Calculations on K2PtCl6-type rubidium hexachlorotellurate(IV) with HSE06@PBE yield a calculated band gap of 3.28 eV. Experiment gives it an optical gap of 2.38 eV (300 K, diffuse reflectance). With PET-OMat-S (machine-learned potential), we obtain for Au3Ti2 in Cmcm (remark: without LO-TO splitting) a top optical phonon of 224 cm-1.